PBEsol run on Mo, at 20 GPa finished: density of electronic states g(E) within roughly 0.2 eV on either side of the Fermi level = 0.597 states/eV per atom, mean Fermi velocity ⟨vF⟩ = 8.541 10⁵ m/s, direction-averaged ωp = 9.553 eV, direction-averaged ρλ = 5.340 10⁻¹⁶ Ω m²; vs lab value: Mo (Im-3m): product of resistivity and mean free path = 6.2 10⁻¹⁶ Ω m² (film, 295 K, by Fuchs' model, Fuchs-Sondheimer fit of resistivity against thickness); Mo (Im-3m) at ambient pressure: plasma energy = 7.5 eV
r2SCAN run on ZrTiGe2Si2 (C2, #5), +2% biaxial strain in the (001) plane finished: density of electronic states g(E) within roughly 0.2 eV on either side of the Fermi level = 0.330 states/eV per atom, strain-induced change in total energy = 9.746 meV atom⁻¹, average in-plane stress (tensile positive) = 4.702 GPa
PET-MAD-S 1.6 (machine-learned potential) run on InGaAl4N6 (Cm, #8) finished: G_VRH = 108.9 GPa, VRH-averaged elastic modulus E = 274.0 GPa, Poisson's ratio (Voigt–Reuss–Hill average) = 0.258, Vickers hardness (empirical model) = 16.44 GPa, polycrystalline longitudinal sound velocity = 8.537 km/s, transverse acoustic velocity vT in polycrystalline form = 4.874 km/s
PBE+D3(BJ) run on SnHgSeTe (Pmm2, #25), +4.5% uniaxial strain along [010], other dimensions held finished: density of electronic states g(E) within roughly 0.2 eV on either side of the Fermi level = 0.251 states/eV per atom, mean Fermi velocity ⟨vF⟩ = 6.873 10⁵ m/s, strain-induced change in total energy = 16.11 meV atom⁻¹, uniaxial stress (tension positive) = 3.916 GPa
PBE+D3(BJ) run on InGaTe2 (R3m, #160) finished: enthalpy of formation = -0.27 eV/atom
r2SCAN run on Hf3SnO8 (P-4m2, #115) finished: me* = 0.47 m_0
SevenNet-0 (machine-learned potential) run on Cs2LiSbBr6 (P4/mmm, #123) finished: elastic modulus C44 = 5.95 GPa, Poisson's ratio (Voigt–Reuss–Hill average) = 0.309, polycrystalline longitudinal sound velocity = 2.669 km/s, transverse acoustic velocity vT in polycrystalline form = 1.404 km/s, elastic Debye temperature θD = 139.7 K
PBE run on Li3AgCl3Br (I4mm) finished: static εr = 13.5
GW (G₀W₀@PBEsol) run on MgZn3O4 (Cm, #8) finished: calculated lowest direct bandgap = 2.734 eV; vs lab value: MgZn3O4 (alloy, P63mc): band gap = 3.83 eV (film, optical absorption)
GFN1-xTB (tight binding) run on Al5NP3As (Cm, #8) (remark: without LO-TO splitting) finished: ω_max(Γ) = 481 1/cm
PBE run on cubic BaTiO3, +4.5% uniaxial strain along [001], other dimensions held finished: calculated band gap = 1.49 eV; vs lab value: unstrained BaTiO3 (Pm-3m): band gap = 3.41 eV (thermal gap from high-temperature equilibrium conductivity (above 600 C), conductivity minimum vs PO2)
non-SCC DFTB+LJ (tight binding) run on BN, two-dimensional (2D) nanosheet, +1% biaxial strain in its plane finished: calculated band gap = 3.90 eV
LDA (VWN) run on Fe3CoMnNi (P4mm, #99) (remark: doubtful) finished: density of electronic states g(E) within roughly 0.2 eV on either side of the Fermi level = 1.499 states/eV per atom, spin polarization around the Fermi energy = 8.13 %, maximum spin magnetic moment on a single atom = 1.703 Bohr magnetons
PET-MAD-S 1.6 (machine-learned potential) run on BeTe (Fm-3m) finished: atomic volume = 19.4 Å³ per atom
PBEsol run on InGa2AsSb2 (I-4m2, #119) finished: atomic volume = 28.4 Å³ per atom
PET-OMAD-S (machine-learned potential) run on BaSe3 (P-421m), +0.75% biaxial strain in the (001) plane finished: atomic volume = 27.4 Å³ per atom; vs lab value: unstrained BaSe3 (P-421m): volume = 28.15 Å³/atom (diffraction)
SCAN run on BaRhAgAs2 (I-4m2, #119) finished: density of electronic states g(E) within roughly 0.2 eV on either side of the Fermi level = 0.663 states/eV per atom
PET-OMAD-S (machine-learned potential) run on BaPdZnAs2 (C2/m, #12) finished: atomic volume = 21.6 Å³ per atom
LDA run on BaSrHfTiO6 (F-43m, #216) finished: calculated band gap = 2.45 eV
PET-MAD-S 1.6 (machine-learned potential) run on BaZrTe3 (P63/mmc, #194) (remark: without LO-TO splitting) finished: ω_max(Γ) = 230 1/cm
AM05 run on InGaN2 (P3m1, #156), +1.2% uniaxial strain along [0001] finished: strain-induced change in total energy = 1.531 meV atom⁻¹, uniaxial stress (tension positive) = 3.112 GPa
PET-MAD-S 1.6 (machine-learned potential) run on Sn2Si4C3Ge3 (P3m1, #156) (remark: doubtful: it includes the strain energy of another functional's geometry) finished: enthalpy of formation = 0.39 eV/atom
PBE run on Hf3TiN4 (I4/mmm, #139), -1.2% biaxial strain in the (001) plane finished: atomic volume = 11.0 Å³ per atom
PBEsol run on Lu4PdCd (F-43m, #216) finished: enthalpy of formation = -0.45 eV/atom